DFT results

- BaAl2Te4 in P4/nbm: HSE06 hybrid DFT unit-cell edge length a 8.627 Å, lattice constant c 6.723 Å, density 4.657 g/cm³, average nearest-neighbour interatomic distance 2.773 Å, mean separation ⟨d⟩ between aluminum and its 4 closest neighbors 2.631 Å; vs measured: a = 8.516, c = 6.713 Å (diffraction)
- Tl2BiOF5 in No. 107: r2SCAN meta-GGA volume 19.3 Å³/atom
- YAuZnAl2 in I4mm: PET-MAD-S 1.6 (machine-learned potential) stiffness matrix element C44 45.83 GPa, Voigt-Reuss-Hill Poisson ratio ν_VRH 0.313, polycrystalline longitudinal elastic wave velocity v_l 4.511 km s⁻¹, aggregate shear-wave velocity V_S 2.351 km s⁻¹, Debye temperature derived from elastic moduli 293.6 K
- ZrNb3O6 in R-3: DFT (PBEsol) (remark: doubtful) ⟨ε_∞⟩ 7.367, mean long-wavelength refractive index 2.714
- Zr4CN in Cmmm, +1% biaxial strain in the (010) plane: DFT (PBEsol) volume 16.4 Å³/atom
- Mn4Pd4BiSb3 in No. 215: HSE06 hybrid DFT electron spin polarization in an energy window around E_F 22.39 %, largest on-site spin moment 4.494 Bohr magnetons
- PtAuAg2 in P-6m2: HSE06 hybrid DFT (remark: doubtful: it includes the strain energy of another functional's geometry) enthalpy of formation -0.05 eV per atom
- HfZrSe2Te2 in No. 164, under biaxial strain of -1% in the (0001) plane: r²SCAN+D3(BJ) volume 27.5 Å³/atom
- Ba2Rh2Si3Ge3 in No. 5, uniaxial strain ε = -0.75% along [001]: BEEF-vdW calculated energy gap 0.00 eV
- CsRbK2Au2Sb2 in No. 6, under biaxial strain of -1.5% in the (001) plane: DFT (PBEsol) calculated energy gap 0.99 eV
- Zr4PdAu in I422, on the lattice of Zr4PdCu: EAM (force field) frequency of the lowest Γ-point optical mode (negative values denote imaginary frequencies) 61.49 1/cm
- HfGe in No. 225: DFT-LDA N(E) within ~0.2 eV of E_F 0.256 states/eV per atom, mean Fermi speed 4.956 10⁵ m/s
- LiGaS2 in No. 122: rev-vdW-DF2 (remark: without LO-TO splitting) maximum zone-center phonon frequency (no LO-TO splitting) 394 1/cm
- Sn5Ge4Si3 in P3m1: PET-OMat-S (machine-learned potential) frequency of the lowest Γ-point optical mode (negative values denote imaginary frequencies) 26.49 1/cm
- MoSi5Sn6 in No. 156: PBEsol+SOC N(E) within ~0.4 eV of E_F 0.265 states/eV per atom, largest on-site spin moment 1.839 Bohr magnetons, largest single-atom μ_orb (magnitude) 0.038 Bohr magnetons
- YPd2ZnGa2 in No. 164: PBEsol+DMFT highest long-lived on-site d-electron moment in the paramagnetic (PM) phase 0.000 Bohr magnetons, maximum short-time (τ = 0) d-shell moment 0.707 Bohr magnetons, m*/m_band 1.007
- Nb2Pt in No. 140, at 3 GPa: r2SCAN meta-GGA relative change in volume ΔV/V_0 -1.303 %
- LuScN2 in R3m: HSE03 calculated lowest direct bandgap 1.458 eV
- Nb6WAl in No. 65: PET-MAD-S 1.6 (machine-learned potential) bulk elastic modulus 143 GPa
- GaNbO4 in No. 216: DFT (PBEsol) (remark: doubtful) average electron effective mass 0.88 m_e
- CsAgCdO2 in No. 12: DFT (PBEsol) frequency of the lowest Γ-point optical mode (negative values denote imaginary frequencies) -26.77 1/cm
- Ca2Au2AsP in Cm: TM N(E) within ~0.4 eV of E_F 0.250 states/eV per atom, ΔE_mix vs. P-6m2 CaAuAs and P-6m2 CaAuP 0.145 meV per atom
- MnAl2 in P4/mmm: AM05 N(E) within ~0.4 eV of E_F 0.657 states/eV per atom, electron spin polarization in an energy window around E_F -5.21 %, largest on-site spin moment 1.496 Bohr magnetons
- MgCuO2 in No. 123: r²SCAN+D3(BJ) volume 9.8 Å³/atom
- Nb4Rh in No. 87: DFT (PBEsol) N(E) within ~0.2 eV of E_F 0.720 states/eV per atom
- CoMg in No. 221: r2SCAN meta-GGA net magnetic moment μ 0.58 μ_B/atom
- BaHfAs2O8 in No. 12: r²SCAN+D3(BJ)-ATM frequency of the lowest Γ-point optical mode (negative values denote imaginary frequencies) 28.90 1/cm, ⟨ε_∞⟩ 3.063, mean long-wavelength refractive index 1.750
- B5N3PAs in No. 44: DFT (PBEsol) volume 8.3 Å³/atom
- Rb2TeBr4 in No. 139: evGW0@PBEsol calculated lowest direct bandgap 4.313 eV
- Y2Fe2CSi2 in No. 12, at 1.5 GPa: r2SCAN meta-GGA (remark: without LO-TO splitting) maximum zone-center phonon frequency (no LO-TO splitting) 867 1/cm
- Ba3Zn2O5 in No. 71: DFT (PBEsol) (remark: doubtful: the gap is so narrow that the bands may be inverted) average electron effective mass 0.63 m_e
- BaGa3In in No. 107: PET-OMAD-S (machine-learned potential) volume 23.8 Å³/atom